Computed values

AlInO3 (space group R3) by SevenNet-0 (machine-learned potential) => G_VRH 74.63 GPa, Hill-averaged Young's modulus 191.1 GPa, elastic stiffness coefficient c11 304.9 GPa, elastic stiffness coefficient c12 124.7 GPa, elastic stiffness coefficient c13 63.65 GPa, elastic stiffness coefficient c33 222.6 GPa
ordered In0.75Ga0.25Se0.5S0.5 (space group R3m), neutral S_{Ga} center, biaxially strained by +2.4% in the (0001) plane (ordered-cell indices), supercell of 32 atoms, chemical potentials of the pure elements by LDA (remark: doubtful: it includes the strain energy of another functional's geometry) => formation energy E_f 1.6 eV
TiMoAl10 (space group R-3), Ge substituting for Al (next to 9 Al and 3 Ti), 1 in 40 by PBE => density of states within about 0.4 eV of the Fermi energy 0.385 states/eV per atom
ordered Hf0.5Zr0.5N (space group P4/mmm) by PBEsol => B0 280 GPa
ordered Mg0.4Zn0.6S (space group Cm), neutral Mg_{Zn} center (site 3 of 3), supercell size: 30 atoms, reference: pure elements by PBE+D3 (remark: doubtful: it includes the strain energy of another functional's geometry) => formation energy E_f -1.3 eV
1T-titanium(IV) selenide, free-standing 2D crystal, 2-layer by optB88-vdW => density of states within about 0.2 eV of the Fermi energy 0.226 states/eV per atom
ordered In0.5Ga0.5N (space group P3m1), (11-20) slab, thickness t = 6.7 Å by PBEsol => calculated electronic band gap 0.9 eV; vs observed: In0.5Ga0.5N (alloy, wurtzite, P63mc): band gap = 1.75 eV (film, 295 K, optical absorption)
α-germanium(II) telluride (space group R3m), Ga_{Ge} center, 1-in-16 replacement by r2SCAN (remark: doubtful: it includes the strain energy of another functional's geometry) => ΔE_sub -0.2 eV
PtSnSe4 (space group P-3m1), neutral Sn_{i} center, supercell size: 24 atoms, reference: pure elements by optB88-vdW (remark: doubtful: it includes the strain energy of another functional's geometry) => formation energy E_f 2.1 eV
CdI2-type stannic selenide, free-standing 2D crystal, 5-layer by PBE+D3(BJ) => mean nearest-neighbour distance 2.730 Å, distance between the outermost atomic planes 27.24 Å, average interlayer spacing 6.014 Å
lead monoselenide (space group Cmcm), free-standing 2D crystal, 4-layer by rev-vdW-DF2 => ionization potential 4.6 eV
Al4Ga2PAs5 (space group Cm), neutral As_{Al} center (site 4 of 4), supercell size: 36 atoms, reference: pure elements by PBEsol => formation energy E_f 2.2 eV
wurtzite SnC (space group P63mc), (11-20) surface, 10.7 Å film, hydrogen-capped by PBE+D3(BJ) => ionization potential 4.5 eV
ordered TiSi0.5Ge0.5, slab cut parallel to the (100) plane, approximately 7 Å thick, indexed in the ordered unit cell, with V on the outermost Ti sites by PBEsol => density of states within about 0.2 eV of the Fermi energy 0.773 states/eV per atom, near-EF spin polarization 23.49 %, largest local spin magnetic moment μ_spin 0.986 Bohr magnetons
SnCuAgNi4Sb (space group I-4m2) by BLYP (remark: doubtful: it includes the strain energy of another functional's geometry) => energy relative to the composition-weighted average of Ni4AgCuSn2 and Ni4AgCuSb2 in their P4/mmm forms -5.811 meV per atom
GaBi2LaBr3 (space group P4/mmm) by r2SCAN => calculated electronic band gap 0.0 eV
wurtzite boron monophosphide, (10-10) slab, thickness t = 13.8 Å by PBE+D3(BJ) => CBM depth below vacuum 4.5 eV
NiTaSi2 (space group Pmn2_1), (100) slab, thickness t = 4.1 Å by PBE => mean nearest-neighbour distance 2.357 Å, separation of the film's two opposite outermost atomic planes 2.341 Å, shortest interatomic distance 2.278 Å
Na3AgF4 (space group Pm-3m) by PBEsol (remark: doubtful) => directionally averaged hole effective mass (harmonic mean) 1.179 m_0
ordered Sn0.5Ge0.5O2, slab cut parallel to the (010) plane, thickness ≈ 7 Å, indices referred to the ordered cell by PBEsol => CBM depth below vacuum 6.4 eV
manganese monosulfide (space group R-3m), P_{S} center, 1-in-14 replacement by PBEsol => length of lattice vector a 3.558 Å, unit-cell edge length c 8.593 Å, average distance from the dopant site to its 6 nearest neighbors 2.389 Å, relative change in volume per atom -1.538 %
In2NP (space group R3m), neutral H_{i} center, supercell size: 28 atoms, reference: pure elements by MACE-MPA-0 (machine-learned potential) => formation energy E_f -0.3 eV
AlW2N (space group P6_3/mmc), (10-10) slab, thickness t = 9.8 Å by PBEsol (remark: doubtful: it includes the strain energy of another functional's geometry) => surface energy σ 2.6 J/m2
Al2TaNbO8 (space group Cm) by r2SCAN => ΔHf -2.9 eV/atom